PET-OMAD-S+D3(BJ) (machine-learned potential) gives trigonal Te (P3221) (+1.6% uniaxial strain along [11-20], other dimensions held) (remark: doubtful: it relaxed to a cell whose proportions differ from the given one's by over 8%; without LO-TO splitting) a highest zone-center phonon of 101 cm⁻¹. Experiment gives unstrained Te (crystalline tellurium, P3121) a highest zone-centre phonon of 142 cm⁻¹ (Raman scattering).

PET-MAD-S 1.6 (machine-learned potential) gives Hf$_3$GeSi$_2$N$_8$ (Pm) (remark: without LO-TO splitting) a highest zone-center phonon of 981 cm⁻¹.

PBEsol predicts that CoPdSi (P-62m) (no spin) has a density of states within about 0.4 eV of the Fermi level of 0.863 states/eV per atom and an energy relative to the ferromagnetic start of 4.06 meV per Co atom.

PBEsol predicts that NaCu$_2$ (Fd$\bar{3}$m) (on the lattice of NaAg2) has a mean distance to the nearest neighbour of 2.934 Å and a mean distance from the Cu site to its 6 nearest neighbours of 2.775 Å.

PBE+D3(BJ) gives ZrSSe (P3m1) a volume of 23.1 Å³ per atom.

HSE03 gives ordered SnS$_{0.5}$Se$_{1.5}$ (P3m1) a calculated band gap of 1.00 eV.

r2SCAN predicts that Mn$_3$FeF$_8$ (P$\bar{4}$) has a largest spin moment on one atom of 4.650 μB.

BLYP predicts that Cs$_2$MnSnTe$_4$ (Fddd) (+1.2% uniaxial strain along [010]) has an electron effective mass of 0.31 electron masses.